Calculations on the (001) surface of Sr2CuO4 (I4/mmm) (6.1 Å film) with SevenNet-l3i5 (machine-learned potential) yield a surface energy σ of 0.46 J/m².
With PBE, we obtain for a (0001)-oriented slab of Rh3 Si2 (thickness: approx. 10 Å) an average DOS within approximately ±0.2 eV of the Fermi level of 0.545 states/eV per atom.
Calculations on a Li substitutional on Zn in rhombohedral Mg4 O5 Zn1 (R-3m, No. 166) (substituted fraction x = 1/4) with PBEsol yield a theoretical largest gap near EF of 3.814 eV and a theoretical highest occupied to lowest unoccupied eigenvalue gap of 0.000 eV.
With LDA, we obtain for orthorhombic Hf1 N3 Ti2 (Immm, No. 71) an average DOS within approximately ±0.2 eV of the Fermi level of 0.418 states/eV per atom.
Measurements on bulk Mo1 Se4 W1 (alloy, P63/mmc) find a smallest direct gap of 1.56 eV (optical absorption at room temperature). With PBE+D3(BJ), we obtain for an ultrathin sheet of monoclinic Mo1 Se4 W1 (C2/m, No. 12) (1L nanosheet) a theoretical minimum direct band gap of 1.528 eV.
Calculations on a neutral Si-site vacancy (site 2 of 2) in orthorhombic Nb1 Si4 Ti3 (Pmmm, No. 47) (32 atoms per supercell) with PBE yield an average DOS within approximately ±0.4 eV of the Fermi level of 0.686 states/eV per atom.
With PBE, we obtain for neutral Ru on the Ti site in cubic Nb1 Ru2 Ti1 (Fm-3m, No. 225) (32 atoms per supercell) an average nearest-neighbor outward relaxation at the defect site of 0.123 Å and a largest displacement of a host atom of 0.152 Å.
When TiO2 (phase not stated) is measured, the formation enthalpy is -3.266 eV/atom. With LDA, we obtain for bronze-phase TiO2 a formation energy of -3.43 eV per atom.
Calculations on a Bi substitutional on S in a sheet of In6 S2 Se3 Te1 (substituted fraction x = 1/6) with PBEsol yield an a of 7.010 Å, a vertical height h between the lowest and highest atoms of 5.908 Å, a doped-site bond distance d_avg, averaged over the 3 nearest neighbours of 2.833 Å and a relative variation of the area per atom of 2.700 %.
Experimentally, SiO2 (amorphous) has an ionisation energy of 9.4 eV. With PBEsol, we obtain for a (001) slab of alpha-cristobalite SiO2 (film thickness 8.7 Å) an ionization potential of 8.12 eV.
Calculations on an ultrathin sheet of monoclinic Hf1 S1 Se1 (C2/m, No. 12) (1L nanosheet) with r2SCAN+D3(BJ) (remark: doubtful: the k-points may have missed a band edge, or a crossing of bands) yield an electron effective mass m* of 0.41 m_e.
Calculations on orthorhombic As1 Ga2 In2 P3 (Amm2, No. 38) with r2SCAN yield a harmonic average of the effective mass of holes over crystal directions of 0.173 m_e.
With PBE, we obtain for a (110)-oriented slab of Hg1 Te1 (about 7 Å thick, with sulfur in place of the outermost tellurium) an E_vac − E_CBM of 5.25 eV.
With PBE+D3(BJ), we obtain for Sb substituting for Te (site 3 of 4) in MoTe2 (P21/m) (1 in 16) an average DOS within approximately ±0.4 eV of the Fermi level of 0.361 states/eV per atom.
With LDA, we obtain for the (0001) surface of Ag3AuS2 (R32) (5.5 Å film) a mean nearest-neighbour (NN) spacing of 2.281 Å, a slab thickness d between the centres of the outermost atoms of 4.624 Å and a smallest interatomic separation of 2.208 Å.
Calculations on a (11-20) slab of rhombohedral Al1 C1 In1 Te1 (R3m, No. 160) (film thickness 5.4 Å) with PBEsol yield an average DOS within approximately ±0.2 eV of the Fermi level of 0.613 states/eV per atom.
Calculations on tetragonal Cs1 Cu2 Hf2 N4 Rb1 (I-42m, No. 121) with revTPSS (remark: doubtful: it includes the strain energy of another functional's geometry) yield a mixing energy relative to RbCuHfN2 and CsCuHfN2 in the P-4m2 structure of 2.264 meV atom⁻¹.
With revPBE, we obtain for a (0001) slab of hexagonal La2O3 (film thickness 12.4 Å) an ionization potential of 5.42 eV.
With PBE, we obtain for an ultrathin sheet of monoclinic Br2 Pt1 Sb2 Zr1 (Pm, No. 6) (2 layers thick) (remark: doubtful: the cells may differ in a second way, such as a distortion that only some of them made, so their differences needn't come from the stated change) a WF of 4.71 eV.
With PBEsol, we obtain for Hg substituting for Ga in zinc-blende GaBi (F-43m) (1 in 16) an average DOS within approximately ±0.4 eV of the Fermi level of 0.175 states/eV per atom.
With r2SCAN+rVV10, we obtain for the (100) surface of AgCoGaO3 (Pmn21) (8.0 Å film) a net magnetic moment μ of 0.51 Bohr magnetons per atom.
Experiment gives Co1 Fe1 Ni1 Pt1 (alloy, Fm-3m) a saturation moment per atom of 1.452 μB (50 K, isothermal magnetization). With PBE, we obtain for tetragonal Co1 Fe1 Ni1 Pt1 (P4mm, No. 99) a net magnetic moment μ of 1.39 Bohr magnetons per atom.
Calculations on neutral Te on the S site in monoclinic Ge2 S1 Te1 (Cm, No. 8) (36 atoms per supercell) with HSE06 yield a theoretical largest gap near EF of 0.823 eV and a theoretical highest occupied to lowest unoccupied eigenvalue gap of 0.823 eV.
With r2SCAN, we obtain for monoclinic Ge1 Ni1 Si2 Ti2 (C2, No. 5) an average volume per atom of 14.1 Å³/atom.